First-principles data

Mg₂Cd₂HgSe₅ (Imm2) was studied in GGA-PBEsol, where its min. optical phonon freq. at Γ (imag. as negative) equals 24.71 1/cm.
Within MACE-MPA-0 (machine-learned potential), Ba₂CdTeO₆ (Fm3̄m) is found to have a formation enthalpy of -2.08 eV atom⁻¹.
Within MS-PBEl, cubic VFeSb (pressurized to 2.5 GPa) is found to have a volume per atom of 15.6 Å³/atom.
CdHg₄S₃Te₂ (R3m) was studied in GGA-PBEsol, where its volume per atom equals 28.7 Å³/atom.
Within HSE03, chalcopyrite CuBSe2 (I-42d) is found to have a computed min. direct gap of 2.209 eV.
Within MACE-MPA-0+D3(BJ) (machine-learned potential), Cd₂Sc₃InO₈ (R3̄m) is found to have a K0 of 140 GPa.
NbFeCoSi (F4̄3m) was studied in BEEF-vdW, where its density of states within about 0.2 eV of the Fermi energy equals 0.293 states/eV per atom, its ⟨vF⟩ equals 2.457 10⁵ m/s, its spin polarization around the Fermi energy equals 90.74 % and its largest on-site spin moment equals 1.127 μ_B.
half-Heusler TaCoSn (F4̄3m) was studied in r2SCAN meta-GGA, where its ρ_calc equals 11.47 g cm⁻³, its ⟨dNN⟩ equals 2.564 Å, its a-axis length equals 5.922 Å and its ⟨d⟩ from the Ta site to its 4 NNs equals 2.564 Å. Experiment gives it a = 5.94 Å.
Ti₂WMoS₂Se₆ (Pmm2) (under biaxial strain of -2% in the (010) plane) was studied in r²SCAN+D3(BJ), where its min. optical phonon freq. at Γ (imag. as negative) equals 22.90 1/cm.
Within revM06, AuAlTe₂ (I4̄2d) is found to have a volume per atom of 30.0 Å³/atom.
Within DSH, CaAlGaTe₄ (Ama2) is found to have a computed E_gap of 1.76 eV.
Within OFR2, ScMg₂Sb (P4/mmm) is found to have a density of states within about 0.2 eV of the Fermi energy of 0.605 states/eV per atom and a ⟨vF⟩ of 5.240 10⁵ m/s.
YHfIr₂Al (I4̄m2) was studied in MACE-MPA-0 (machine-learned potential), where its G_VRH equals 28.92 GPa, its Hill-averaged Young's modulus equals 80.87 GPa, its c11 equals 149.8 GPa, its c12 equals 113.8 GPa, its c13 equals 117.8 GPa and its c33 equals 217.1 GPa.
Rb3KTe2 (P-4m2) was studied in GGA-PBEsol (remark: without LO-TO splitting), where its highest Γ-point phonon frequency equals 106 1/cm.
rhodium monoboride (RhB) (Immm) was studied in r2SCAN meta-GGA, where its ρ_calc equals 8.825 g cm⁻³, its ⟨dNN⟩ equals 1.955 Å, its a-axis length equals 3.146 Å, its unit-cell parameter b equals 4.956 Å, its cell length c equals 5.490 Å and its ⟨d⟩ from the Rh site to its 6 NNs equals 2.206 Å.
ordered Mg₀.₈Zn₀.₂Se (I4̄m2) was studied in r²SCAN0, where its computed min. direct gap equals 4.261 eV.
MgZn3SeTe3 (R3m) was studied in r2SCAN meta-GGA, where its directionally averaged hole effective mass (harmonic mean) equals 0.284 m₀.
Within GGA-PBEsol, Zr₄Ta₄AgAu₃ (I4mm) is found to have a min. optical phonon freq. at Γ (imag. as negative) of 58.58 1/cm.
Within WC, Pd₄AuIn (C2/m) (pressurized to 6 GPa) is found to have a computed E_gap of 0.00 eV.
Ag₂InGaO₄ (R3̄m) ((1+1) SL) was studied in M06-HF, where its computed E_gap equals 9.50 eV.
Within rVV10, TaOCl₂Br (C2/m) is found to have a volume per atom of 24.0 Å³/atom.
Within BEEF-vdW, Ga₂AlP₂Bi (Imm2) is found to have a formation enthalpy of -0.23 eV atom⁻¹.
Within r²SCAN+D3(BJ)-ATM, CaMg₂H₆ (P4/mmm) (under biaxial strain of +0.8% in the (110) plane) is found to have an ε(0) of 12.0.
GaAsSiSe (P3m1) was studied in HSE06+D3(BJ), where its formation enthalpy equals -0.35 eV atom⁻¹.
ZrRuFeSn (F4̄3m) was studied in HSE06 hybrid DFT, where its volume per atom equals 15.8 Å³/atom.
nitrogen (N) (P4₂/mnm) (pressurized to 3 GPa) was studied in v2-sregTM, where its computed E_gap equals 6.17 eV. When N2 (Pa-3) is measured, the optical gap is 8.5 eV (film, 6 K, VUV absorption).
Within GGA-PBEsol, CuGaC₄N₄ (P4̄3m) (remark: without LO-TO splitting) is found to have a highest Γ-point phonon frequency of 2235 1/cm.
Within PET-OMat-S (machine-learned potential), Sc₄Sb₂AsTe (Cmmm) is found to have a volume per atom of 24.3 Å³/atom.
Within HISS+SOC, Sc₄S₄TeSe (C2/m) is found to have a computed min. direct gap of 2.573 eV.
Within GGA-PBEsol, AgAl₃Sb₂Te₂ (P4̄m2) (remark: without LO-TO splitting) is found to have a highest Γ-point phonon frequency of 339 1/cm.
Within HSE06 hybrid DFT, ordered PbS₀.₈Se₀.₂ (R3m) is found to have a CBM effective mass of 0.65 m₀.
Sc8Zr2ZnHg (I4/mmm) (-2% uniaxial strain along [110]) was studied in r2SCAN meta-GGA, where its density of states within about 0.4 eV of the Fermi energy equals 1.272 states/eV per atom, its strain energy equals 1.864 meV atom⁻¹ and its uniaxial normal stress (compression negative) equals -1.353 GPa.